orthorhombic molybdenum tungsten sulfide MoW₃S₈ in Pmm2 by GFN1-xTB (tight binding) → theoretical energy band gap 1.4 eV [lab value: Mo0.25W0.75S2 (alloy, P63/mmc): band gap = 2.27 eV (1 layer, 300 K, scanning tunnelling spectroscopy)]
monoclinic lanthanum scandium hafnium oxide LaScHf₂O₇ in C2 by MACE-MPA-0+D3(BJ) (machine-learned potential) → E_form -3.6 eV per atom